Hf2B3 (Cmcm, orthorhombic) by PET-MAD-S 1.6 (machine-learned potential) → volume per atom 11.0 Å3/atom
Cu4Zn3Al2 (P-3m1, trigonal) by PBEsol → volume per atom 12.7 Å3/atom
Al5P4Sb (Imm2) by r²SCAN → volume per atom 22.0 Å3/atom
Al3P2Sb (Imm2, orthorhombic) by PBEsol → volume per atom 23.0 Å3/atom
AuAg4Al (Cmmm, orthorhombic) by EAM (force field) (remark: doubtful: it relaxed to a cell whose proportions differ from the given one's by over 8%) → volume per atom 16.8 Å3/atom
Cu2Ni5 (C2/m, monoclinic) by MACE-MPA-0 (machine-learned potential) → volume per atom 11.2 Å3/atom
SnAu2InBi (P3m1) by r²SCAN → volume per atom 28.2 Å3/atom
Ba3FeSn2O9 (P-3m1, trigonal) by HISS → volume per atom 13.3 Å3/atom
tetraberyllium boride (P4/nmm, tetragonal) by PET-OMAD-S (machine-learned potential) → volume per atom 7.8 Å3/atom; vs measured: volume = 8.00 Å³/atom (diffraction)
TlHfSe2Cl (P21/m, monoclinic) by r²SCAN+rVV10 → volume per atom 27.7 Å3/atom
AgCuTeO (P4/nmm) by r²SCAN → volume per atom 19.3 Å3/atom
diantimony tritelluride (C2/m, monoclinic) by LDA → volume per atom 31.5 Å3/atom; vs measured: Sb2Te3 (R-3m): volume = 31.97 Å³/atom (302 K, diffraction)
4Hb-tantalum disulphide (P63/mmc, hexagonal) by r²SCAN+D3(BJ) → volume per atom 19.1 Å3/atom; vs measured: TaS2 (Fmm2): volume = 35.06 Å³/atom (diffraction)
HfZr5Cu10 (I4/mmm) by PBEsol → volume per atom 15.3 Å3/atom
La2Y4Sn3O2 (I4/mmm, tetragonal) by r²SCAN+rVV10 → volume per atom 25.5 Å3/atom
KLi2AcBi2 (P-3m1, trigonal) by PET-OMat-S (machine-learned potential) → volume per atom 32.5 Å3/atom
BaTeSe (Imm2, orthorhombic) by PET-MAD-S 1.6 (machine-learned potential) → volume per atom 36.1 Å3/atom
KInF3 (R-3, rhombohedral) by vdW-DF → volume per atom 20.2 Å3/atom
Fe4RhPt (P2/m, monoclinic) by PBEsol → volume per atom 12.6 Å3/atom
Zn3Se2Te (P63mc) by r²SCAN → volume per atom 24.7 Å3/atom
Ta2Pt4Ni3 (C2/m, monoclinic) by r²SCAN → volume per atom 14.1 Å3/atom
CsAlSe2 (C2/c, monoclinic) by r²SCAN → volume per atom 34.8 Å3/atom
TaVSi (P4/nmm, tetragonal) by r²SCAN → volume per atom 14.5 Å3/atom
half-Heusler HfPtPb by r²SCAN → volume per atom 22.2 Å3/atom